Computed values

| crystal | space group | system | theory | remark | result | experimental value |
|---|---|---|---|---|---|---|
| triclinic Ag5Sn2 | No. 2 | +1.6% biaxial strain in the (010) plane | DFT-PBEsol | - | computed E_gap 0.00 eV | - |
| tetragonal LiGaS2 | No. 122 | - | PBE0-1/3 | - | computed E_gap 5.61 eV | LiGaS2 (Pna21): band gap 4.15 eV |
| CsCaSbCl6 | P312 | +1% biaxial strain in the (0001) plane, other dimensions held | DFT-PBEsol | - | median photon energy of the optical transitions 7.096 eV; strain energy per atom 0.327 meV/atom; average in-plane stress (σxx + σyy)/2 (tensile > 0) 0.391 GPa | - |
| laitakarite (Bi4Se3) | R-3m | +1.2% uniaxial strain along [11-20] | HSE06+D3(BJ) | - | atomic volume 28.8 Å³/atom | unstrained Bi4Se3 (R-3m): volume 30.08 Å³/atom (diffraction) |
| Co4Pd3Mn2 | C2/m | - | PET-OMat-S (machine-learned potential) | - | formation energy 0.04 eV atom⁻¹ | - |
| Sr2CoB2O6 | C2/m | - | PET-OMat-S (machine-learned potential) | - | lowest q = 0 optical phonon frequency ν_opt (minus sign if imaginary) 90.35 cm^-1 | - |
| LiFeBr2I2 | C2 | +0.75% biaxial strain in the (001) plane | rSCAN | - | computed E_gap 1.59 eV | - |
| monoclinic CuAl2S3I | No. 8 | +4.5% uniaxial strain along [100], other dimensions held | DFT-PBEsol | - | strain energy per atom 11.30 meV/atom; uniaxial stress σ (positive in tension) 3.562 GPa | - |
| trigonal PbMg7S6Se2 | No. 156 | - | optB88-vdW | doubtful: it includes the strain energy of another functional's geometry | formation energy -1.49 eV atom⁻¹ | - |
| trigonal ScHfTaO6 | No. 163 | -0.75% biaxial strain in the (0001) plane | ωB97X | - | computed Eg^dir 10.67 eV | - |
| 1T-PtS2 | No. 164 | +1% biaxial strain in the (10-10) plane | rVV10 | - | strain energy per atom 1.081 meV/atom; average in-plane stress (σxx + σyy)/2 (tensile > 0) 1.130 GPa | - |
| tetragonal CoVAl | No. 107 | - | AM05+SOC | - | electronic DOS in a window of about ±0.2 eV centered on the Fermi energy 0.950 states/eV per atom | - |